Au3InSb2 [I4/mmm, tetragonal] by rev-vdW-DF2 → volume 23.3 Å^3/atom
TiSi2-type TiGe2 by PET-OMat-S (machine-learned potential) → volume 16.2 Å^3/atom [experimental value: volume 15.97 Å³/atom (diffraction)]
wurtz-stannite Ag2CdSiS4, (010) plane strained biaxially by +0.8% by DFT-r2SCAN → volume 22.4 Å^3/atom
HfSc3Ta4Ga4 [I4mm, tetragonal], -1.5% uniaxial deformation along [100] by DFT-r2SCAN → volume 19.0 Å^3/atom
Ba2Ca2As2O [I4/mmm, tetragonal] by SOGGA → volume 25.9 Å^3/atom
Cu2GeS2Se [Imm2, orthorhombic] by DFT-PBEsol → volume 18.9 Å^3/atom
Cu2ScAlO4 [R-3m, rhombohedral], m/n superlattice, m = 2, n = 2 by DFT-PBEsol → volume 11.3 Å^3/atom
AuCuHgSnS4 [I-4] by DFT-r2SCAN → volume 22.7 Å^3/atom
YScGa2N4 [P4mm, tetragonal] by AM05 → volume 11.4 Å^3/atom
YPd3Al2 [P6/mmm, hexagonal] by DFT-r2SCAN → volume 17.4 Å^3/atom
La2Ge2Se [R-3m, rhombohedral] by PET-OMAD-S (machine-learned potential) → volume 25.2 Å^3/atom
ordered Zr0.5Ti0.5WN [Amm2, orthorhombic] by DFT-PBEsol → volume 12.9 Å^3/atom
InSb-I, +2.4% uniaxial deformation along [001] by DFT-PBEsol → volume 34.9 Å^3/atom [experimental value: unstrained InSb (F-43m): volume 33.85 Å³/atom (diffraction)]
K3P [P63/mmc, hexagonal] by DFT-r2SCAN → volume 35.0 Å^3/atom
GeSi5 [Imm2, orthorhombic], +2% uniaxial deformation along [001] by GFN1-xTB (tight binding) → volume 22.5 Å^3/atom
Bi2AsS2 [C2/m, monoclinic] by SevenNet-l3i5 (machine-learned potential) → volume 27.4 Å^3/atom